We ran PBEsol on SnSi$_{2}$Ge$_{3}$ (No. 119) and found that its elastic stiffness coefficient c$_{33}$ is 117.0 GPa, its elastic stiffness coefficient c$_{44}$ is 55.23 GPa, its Poisson's ratio ν$_{H}$ in the Hill approximation is 0.232, its empirically predicted hardness H$_{V}$ is 6.946 GPa, its polycrystalline longitudinal sound velocity is 5.349 km s⁻¹ and its polycrystalline transverse sound velocity is 3.159 km s⁻¹.
We ran HSE06@PBE on the neutral oxygen vacancy (V$_\text{O}$) in spinel CdIn$_{2}$O$_{4}$ (No. 227) (28-atom cell) and found that its calculated widest gap in the density of states around E$_{F}$ is 0.677 eV and its calculated energy gap between occupied and unoccupied states is 0.620 eV.
When a (110)-oriented film of LaAlGe (about 8 Å thick, with In for the outermost Al) is calculated with PBEsol, the electronic DOS in a window of about ±0.2 eV centered on the Fermi energy is 0.504 states/eV per atom.
When MnFe$_{2}$Pt$_{4}$Ni$_{5}$ (No. 99) is calculated with PET-OMat-S (machine-learned potential), the elastic stiffness coefficient c$_{44}$ is 130.8 GPa and the Poisson's ratio ν$_{H}$ in the Hill approximation is 0.271.
When MoRh (No. 187) is calculated with PBE, the electronic DOS in a window of about ±0.2 eV centered on the Fermi energy is 0.926 states/eV per atom and the mean magnitude of the group velocity on the Fermi surface is 4.955 10⁵ m/s.
When ordered Na$_{0.25}$Li$_{0.75}$H$_{2}$N (No. 5) is calculated with PBEsol, the mean clamped-ion dielectric constant is 2.690 and the directionally averaged long-wavelength refractive index is 1.640.
When a gallium-on-silicon substitution (Ga$_\text{Si}$) in MnP-type IrSi (1 in 16) is calculated with PBE, the cell length a is 5.617 Å, the unit-cell edge length b is 3.221 Å, the unit cell dimension c is 6.380 Å, the mean dopant–neighbour distance over the 8 closest atoms is 2.625 Å and the ΔV$_{atom}$/V$_{atom}$ is 0.135 %.
When a selenium-on-bromine substitution (Se$_\text{Br}$) in ordered Na$_{3}$OBr$_{0.5}$Cl$_{0.5}$ (No. 225) (1 in 4) is calculated with PBEsol, the substitution energy is 2.17 eV.
We ran PBE+D4 on Ag$_{2}$Cd (No. 194) and found that its calculated energy gap is 0.00 eV.
When NaCl-type CaSe is calculated with PET-MAD-S 1.6+D3(BJ) (machine-learned potential), the VRH shear modulus G is 35.68 GPa, the E$_{Hill}$ is 87.10 GPa, the elastic stiffness coefficient c$_{11}$ is 119.7 GPa, the elastic stiffness coefficient c$_{12}$ is 18.08 GPa, the elastic stiffness coefficient c$_{44}$ is 28.07 GPa and the Poisson's ratio ν$_{H}$ in the Hill approximation is 0.221.
When Nb$_{2}$CN (No. 156) is calculated with PBE, the cell length a is 3.302 Å, the unit cell dimension c is 5.806 Å, the mass density is 6.418 g/cm³, the ⟨d$_{NN}$⟩ is 2.033 Å and the minimum distance between any two atoms is 2.033 Å.
When the (110) surface of CsCl-type CoSi (Pm-3m) (9.7 Å film) is calculated with vdW-DF (remark: doubtful: it includes the strain energy of another functional's geometry), the specific surface energy is 0.55 J/m^2.
We ran HSE06@PBE on the (001) face of β-GaAlO$_{3}$ (11.1 Å film) and found that its calculated energy gap is 3.68 eV. Experimentally, GaAlO3 (alloy, R-3c) has a band gap of 6.45 eV (film, XPS energy-loss onset).
We ran LDA on the (11$\bar{2}$0) face of SnSi$_{5}$ (No. 156) (7.9 Å film, hydrogen-capped) and found that its ionisation energy is 4.80 eV.
When the (11$\bar{2}$0) face of NiAl$_{6}$ (No. 166) (5.6 Å film) is calculated with PBEsol, the electronic DOS in a window of about ±0.2 eV centered on the Fermi energy is 0.412 states/eV per atom.
When the (001) surface of cerussite (PbCO3) (Pnma) (12.8 Å film) is calculated with PBE, the ionisation energy is 5.90 eV.
We ran PBE on the (110) face of WFe$_{2}$Al (No. 225) (8.3 Å film) (remark: not the ground state) and found that its electronic DOS in a window of about ±0.2 eV centered on the Fermi energy is 0.760 states/eV per atom, its spin polarisation of the electronic states near the Fermi level is -39.03 % and its largest on-site spin moment is 1.241 μ_B.
When the (11$\bar{2}$0) face of InAl$_{2}$P$_{3}$ (No. 156) (8.0 Å film) is calculated with PBEsol+D3(BJ) (remark: doubtful: it includes the strain energy of another functional's geometry), the specific surface energy is 1.12 J/m^2.
When a nanosheet of PtSnMoSe$_{6}$ (No. 146) (1 layer) is calculated with HSEsol (remark: doubtful), the electron affinity (EA) is 4.86 eV.
When ZrTi3O8 (Pm) is calculated with LDA, the cell length a is 5.995 Å, the unit-cell edge length b is 3.754 Å, the unit cell dimension c is 9.136 Å, the mass density is 2.931 g/cm³, the ⟨d$_{NN}$⟩ is 1.845 Å and the conventional unit cell angle β is 90.85 degrees.
We ran PBE on a rubidium-on-barium substitution (Rb$_\text{Ba}$) in ordered Ba$_{0.5}$Ca$_{0.5}$Al$_{4}$ (No. 65) (1 in 4) and found that its substitution energy is 1.61 eV.
We ran revPBE on the (100) surface of Sc3In2AlN6 (C2/m) (4.8 Å film) (remark: doubtful: it includes the strain energy of another functional's geometry) and found that its specific surface energy is 1.85 J/m^2.
When Hf substituting for Ti (14-fold site) in Ti5Nb (P6/mmm) (1 in 30) is calculated with r2SCAN, the electronic DOS in a window of about ±0.4 eV centered on the Fermi energy is 1.138 states/eV per atom.
We ran PBE+D3(BJ) on In$_{2}$GaSb$_{3}$ (No. 156) (remark: doubtful) and found that its electronic DOS in a window of about ±0.4 eV centered on the Fermi energy is 0.050 states/eV per atom.
We ran SevenNet-l3i5 (machine-learned potential) on Ga3Al2P3As2 (Imm2) and found that its formation energy from the elements is -0.47 eV per atom.
When a germanium-on-nitrogen substitution (Ge$_\text{N}$) (site 2 of 2) in β-Si$_{3}$N$_{4}$ (1 in 16) is calculated with PBE (remark: doubtful), the total spin moment m$_{s}$ of the cell is 0.333 μ_B and the largest on-site spin moment is 0.035 μ_B.
When the neutral arsenic vacancy (V$_\text{As}$) in B$_{2}$AsSb (No. 160) (28-atom cell) is calculated with HSE06+D3(BJ), the calculated energy gap between occupied and unoccupied states is 0.000 eV, the total spin moment m$_{s}$ of the cell is 1 μ_B and the largest on-site spin moment is 0.205 μ_B.
When a nanosheet of orthorhombic SnS (No. 62) (2 layers) is calculated with rev-vdW-DF2, the ⟨d$_{NN}$⟩ is 2.614 Å, the vertical height h between the lowest and highest atoms is 8.553 Å and the mean layer spacing is 5.649 Å.
We ran rSCAN on the (100) face of ordered Ge$_{0.5}$Si$_{0.5}$O$_{2}$ (No. 65) (12.3 Å film) and found that its electron affinity (EA) is 5.34 eV.
We ran PBE on a nanosheet of ZnGeCl$_{6}$ and found that its electron affinity (EA) is 5.19 eV.
We ran WC on the (100) face of ordered Hf$_{0.5}$Zr$_{0.5}$O$_{2}$ (No. 4) (15.3 Å film) and found that its electron affinity (EA) is 3.70 eV.
We ran r2SCAN on HfZrGeTiO$_{8}$ (No. 82) and found that its formation energy from the elements is -3.09 eV per atom.